CdHg₂In₃Sb₃S₃ (space group #8) by r²SCAN -> volume 31 Å³/atom
SnSiP₂ (space group #122) by GGA-PBEsol -> volume 21 Å³/atom
DyMn₂GeSi (space group #107) by GGA-PBEsol -> volume 16 Å³/atom
HfCrN (space group P4/nmm) by OFR2 -> volume 12 Å³/atom
GeSi₃ (space group #63) by PET-MAD-S 1.6 (machine-learned potential) -> volume 21 Å³/atom
In₃Al₂PSb₄ (space group #160), +3% equibiaxial strain in (0001) by r2SCAN+SOC -> volume 32 Å³/atom
Bi₂O₂Se (space group #139) by HSE -> volume 18 Å³/atom; vs experimental value: volume = 18.49 Å³/atom (diffraction)
Sc₃InN₄ (space group #139), uniaxial strain ∥ [001]: +2% by GGA-PBEsol -> volume 12 Å³/atom
VF₅ (space group #85), at a pressure of 3 GPa by rVV10 -> volume 12 Å³/atom; vs experimental value: VF5 (Pnma) at ambient pressure: volume = 14.16 Å³/atom (diffraction)
YV₂Ga₂ (space group #139), at a pressure of 5 GPa by AM05 -> volume 16 Å³/atom
YGaO₂S (space group #99) by r²SCAN -> volume 15 Å³/atom
NbRu₂ (space group #71) by GGA-PBEsol -> volume 15 Å³/atom
TaOsFeZn (space group #44) by PET-OMat-S (machine-learned potential) -> volume 14 Å³/atom
ZnLa2 (space group Cmcm) by r²SCAN -> volume 30 Å³/atom
ZrAuCuZn (space group #216) by r²SCAN -> volume 16 Å³/atom
ZrGeO₄ (space group #65) by HSE -> volume 11 Å³/atom; vs experimental value: ZrGeO4 (I41/a): volume = 10.41 Å³/atom (diffraction)